compound	space group	case	expt.	method	result
AlAuSc	P-62c, No. 190	-	-	r2SCAN	average volume per atom 18 A^3/atom
Fe2NaGeN	Cmcm, No. 63	-	-	r2SCAN	maximum atomic magnetic moment μ_max 2.17 μB; volume magnetization μ0M 0.00 T; spin polarization ratio at the Fermi energy (absolute value) 0.0 %; energy of the lowest non-ferromagnetic order relative to the ferromagnetic state -232 meV per magnetic atom
BaC6	R-3m, No. 166	-	-	r2SCAN	net magnetic moment μ 0.0 Bohr magnetons per atom
Pb2MnSiO6	C2/c	-	-	r2SCAN+U	average volume per atom 14 A^3/atom
RuLiO3	R-3, No. 148	-	-	r2SCAN	calculated band gap Eg 0.3 eV
RuMg8Gd	P4/mmm, No. 123	-	-	r2SCAN	formation energy 0.0 eV atom⁻¹
SrRbF3	Pnma, No. 62	-	-	r2SCAN	calculated lowest direct bandgap 6.98 eV
LiV2F7	P-1	-	-	r2SCAN+rVV10	average volume per atom 11 A^3/atom
Sc2SbAs	R-3m, No. 166	-	-	r2SCAN+rVV10	average volume per atom 23 A^3/atom
ZnP2O6	Aea2, No. 41	-	-	r2SCAN	net magnetic moment μ 0.0 Bohr magnetons per atom
TcLi	P-6m2, No. 187	-	-	r2SCAN	shear modulus 47 GPa; modulus of elasticity 125 GPa
Bi2O3	P-421c	start: r²SCAN	band gap 2.58 eV (β, indirect)	GW (G0W0 from r2SCAN)	calculated band gap Eg 2.7 eV
BeLiH3	P-1, No. 2	-	-	r2SCAN	formation energy -0.3 eV atom⁻¹
Mn2OSe	P4/mmm, No. 123	-	-	r2SCAN+rVV10	current spin polarization along the optimal direction 0.0 %; maximum altermagnetic spin splitting 0.00 eV; average altermagnetic spin splitting 0.000 eV; energy of the lowest non-altermagnetic order relative to the lowest altermagnetic order -51.2 meV per magnetic atom
Ti2La2O5Te2	I4/mmm, No. 139	-	-	r2SCAN	ρ_calc 5.49 g/cm3; cohesive energy 6.15 eV atom⁻¹; electronic DOS g(EF) 0.156 per eV per atom
TlHgAs	Pnma, No. 62	-	-	r2SCAN+rVV10	ρ_calc 10.47 g/cm3; ΔE vs. competing phases 42 meV per atom; cohesive energy 2.04 eV atom⁻¹; electronic DOS g(EF) 0.04 per eV per atom
MoNbCl6	C2, No. 5	-	-	r2SCAN+U	ρ_calc 3.21 g/cm3; ΔE vs. competing phases 65 meV per atom
WPb3O6	R3, No. 146	-	-	r2SCAN+rVV10	average volume per atom 15 A^3/atom
K3VO4	Pmn21	-	K3VO4 (I-42m): volume 17.82 Å³/atom (diffraction)	r2SCAN	average volume per atom 18 A^3/atom
Hg2RbF6	P4/m, No. 83	-	-	r2SCANh	ρ_calc 5.64 g/cm3
NbCuI6	Amm2, No. 38	-	-	r2SCAN+rVV10	formation energy -0.4 eV atom⁻¹
PtLaSi	P-6m2, No. 187	-	-	r2SCAN	ρ_calc 8.93 g/cm3; ΔE vs. competing phases 33 meV per atom; cohesive energy 5.98 eV atom⁻¹; electronic DOS g(EF) 0.65 per eV per atom
HSi2O3Cl	R3, No. 146	-	-	optB86b-vdW	formation energy -2.1 eV atom⁻¹
AlCoSc	Cmcm, No. 63	-	-	PBE	average volume per atom 15 A^3/atom
monoclinic Ag2CO3	-	-	density 6.077 g/cm³ (monoclinic, 293 K)	r2SCAN	ρ_calc 6.10 g/cm3; ΔE vs. competing phases -84 meV per atom; cohesive energy 4.50 eV atom⁻¹
Mn2Ba2O5	Cmcm, No. 63	transition: Néel	-	r2SCAN+U fit to orders, Monte Carlo	T_N (fit to magnetic configurations) 398 K
Pb2CaSb2	R-3m, No. 166	-	-	r2SCAN+rVV10	average volume per atom 33 A^3/atom
Cs2Si2Se5	I-42m, No. 121	-	-	HSEsol	average volume per atom 35 A^3/atom
AuRbBr2	I-42m, No. 121	-	-	r2SCAN+rVV10	formation energy -1.1 eV atom⁻¹
bromargyrite (AgBr)	-	-	band gap 2.5 eV (powder, UV-vis diffuse reflectance)	HSE06	calculated band gap Eg 2.0 eV
LiPO3	Aem2, No. 39	-	-	HSE06	calculated band gap Eg 7.5 eV
Eu4Se3F4	Amm2	-	-	r2SCAN	ρ_calc 6.71 g/cm3; cohesive energy 4.89 eV atom⁻¹; electronic DOS g(EF) 0.74 per eV per atom